Q: What does SevenNet-0 (machine-learned potential) give for Co6Zn3Si2Ge in Cmmm, #65?
A: The volume is 11.5 Å³ per atom.

Q: What does GW (G₀W₀@HSE06) give for In5P3AsSb in Cm, #8?
A: The calculated band gap is 0.78 eV.

As measured, GaN (P63mc) at ambient pressure has a Poisson's ratio of 0.183 (298 K), a longitudinal speed of sound of 7.8 km/s (from the single-crystal elastic constants), a transverse speed of sound of 4.444 km/s (single crystal, average of measured single-crystal elastic constants) and a Debye temperature of 600 K (298 K).
Q: What does DFT (r2SCAN) give for zincblende gallium mononitride in F-43m, #216 (under 3 GPa)?
A: The Poisson's ratio (Hill average) is 0.270, the longitudinal speed of sound in a polycrystal is 7.640 km/s, the transverse speed of sound in a polycrystal is 4.286 km/s and the elastic Debye temperature is 633.4 K.

Task: estimate the r2SCAN+rVV10 result for InGeCrF6 in P3, #143 (remark: doubtful).
Answer: formation energy -2.49 eV per atom

Task: estimate the DFT-PBEsol result for MgLa2GaN in P4/mmm, #123.
Answer: volume 22.0 Å³ per atom

Experimentally, Ti0.25Zr0.75 (alloy, α (hcp), P63/mmc) has a band gap of 0 eV (a metal, no gap).
Task: estimate the hybrid DFT (HSE06) result for TiZr3 in Pmm2.
Answer: calculated band gap 0.00 eV

Q: What does DFT-PBEsol give for Rb2NaTcO4 in I-4, #82?
A: The elastic constant C33 is 35.70 GPa, the elastic constant C44 is 15.47 GPa, the Poisson's ratio (Hill average) is 0.297, the longitudinal speed of sound in a polycrystal is 3.786 km/s, the transverse speed of sound in a polycrystal is 2.034 km/s and the elastic Debye temperature is 257.4 K.

Q: What does revTPSS give for TiCrRu6 in P4/mmm?
A: The density of states within about 0.4 eV of the Fermi level is 1.104 states/eV per atom.

Task: estimate the optB88-vdW result for Zr3SeS5 in R3, #146 (remark: without LO-TO splitting).
Answer: highest zone-center phonon 317 cm⁻¹

Q: What does hybrid DFT (HSE06) give for Al4PAs2Sb in I-4, #82?
A: The calculated smallest direct gap is 1.750 eV.

Q: What does hybrid DFT (HSE06) give for BaAu2GaGe in I-4m2, #119 (under biaxial strain of -1.5% in the (110) plane)?
A: The density of states within about 0.2 eV of the Fermi level is 0.374 states/eV per atom, the energy relative to the unstrained cell is 1.612 meV/atom and the mean in-plane stress, positive in tension is -0.856 GPa.

Task: estimate the MACE-MPA-0 (machine-learned potential) result for HgZnSe2 in Pna21.
Answer: elastic Debye temperature 183.2 K

Q: What does DFT-PBEsol give for Fr2Rb6Te3Se in Fmm2, #42?
A: The longitudinal speed of sound in a polycrystal is 2.233 km/s, the transverse speed of sound in a polycrystal is 1.136 km/s and the elastic Debye temperature is 102.7 K.

Task: estimate the HISS result for La6InSn3 in Pmm2, #25 (remark: doubtful: it relaxed to a cell whose proportions differ from the given one's by over 8%).
Answer: volume 33.6 Å³ per atom

Q: What does PET-OMat-S (machine-learned potential) give for BaSrGa2Al2 in P4mm, #99?
A: The volume is 27.2 Å³ per atom.

Q: What does DFT (LDA) give for CaMgS2 in Cmcm, #63 (remark: doubtful: it includes the strain energy of another functional's geometry)?
A: The energy relative to the R-3m structure is 82.61 meV/atom.

Task: estimate the rev-vdW-DF2 result for VTi2W3 in P4/mmm, #123.
Answer: volume 15.4 Å³ per atom

Task: estimate the DFT-PBEsol result for Pd2Ag2Al in I4/mmm, #139 (shear strain of +3% between the [100] and [001] directions).
Answer: density of states within about 0.2 eV of the Fermi level 0.273 states/eV per atom, energy relative to the unstrained cell 2.909 meV/atom and shear stress 2.111 GPa

Task: estimate the SevenNet-l3i5 (machine-learned potential) result for niobium trialuminide in Pm-3m, #221 (remark: without LO-TO splitting).
Answer: highest zone-center phonon 282 cm⁻¹

Experimentally, CuInS2 (chalcopyrite, I-42d) has a thermal conductivity of 0.037 W/(cm K).
Task: estimate the DFT (r2SCAN) result for CuAu-type copper indium disulfide.
Answer: lowest optical phonon at the zone centre (negative if imaginary) 65.99 cm⁻¹, mean lattice thermal conductivity at 300 K 10.04 W/(m K), lattice thermal conductivity across the c axis at 300 K 10.46 W/(m K), lattice thermal conductivity along the c axis at 300 K 9.215 W/(m K) and mean lattice thermal conductivity at 300 K with a single isotope of each element 10.10 W/(m K)

Q: What does rVV10 give for Ti2CAs in R3m, #160?
A: The volume is 13.7 Å³ per atom.

Q: What does DFT (r2SCAN) give for Y2Ir2Cu in Immm, #71 (in the Y2Ir2Ag lattice)?
A: The phonon-limited resistivity at 300 K is 35.6 μΩ cm.

Q: What does hybrid DFT (HSE06) give for CuGa2AsS2 in I-4m2, #119 (under uniaxial strain of +2% in the [100] direction, other dimensions fixed) (remark: without LO-TO splitting)?
A: The highest zone-center phonon is 343 cm⁻¹.

Q: What does WC give for LaYSnSe in R3m, #160 (remark: doubtful: it includes the strain energy of another functional's geometry)?
A: The formation energy is -1.32 eV per atom.

Task: estimate the PET-MAD-S 1.6+D3(BJ) (machine-learned potential) result for HgZn3S3Te in R3m, #160 (under uniaxial strain of +1.6% in the [1-100] direction, other dimensions fixed).
Answer: lowest optical phonon at the zone centre (negative if imaginary) 19.06 cm⁻¹

Task: estimate the DFT-PBEsol result for Cd2HgZnS4 in P3m1, #156.
Answer: lowest optical phonon at the zone centre (negative if imaginary) 25.46 cm⁻¹

Task: estimate the r2SCAN+rVV10 result for SnSc4S7 in P-3m1, #164.
Answer: calculated band gap 1.12 eV

Task: estimate the hybrid DFT (HSE06) result for HfV3N2 in Amm2, #38 (in the HfZr3N2 lattice).
Answer: largest spin moment on one atom 2.089 μB

Q: What does DFT-PBEsol give for Y2Ni2Sn in Immm?
A: The volume is 19.3 Å³ per atom.

Task: estimate the DFT (r2SCAN) result for Zn5Se3Te2 in Imm2, #44.
Answer: volume 25.0 Å³ per atom

Task: estimate the AM05 result for In2Al2PSb3 in R3m, #160.
Answer: calculated band gap 0.00 eV

Q: What does WC give for Ba2YAu5S6 in C2/m (on the lattice of Ba2YAg5S6)?
A: The calculated smallest direct gap is 0.837 eV.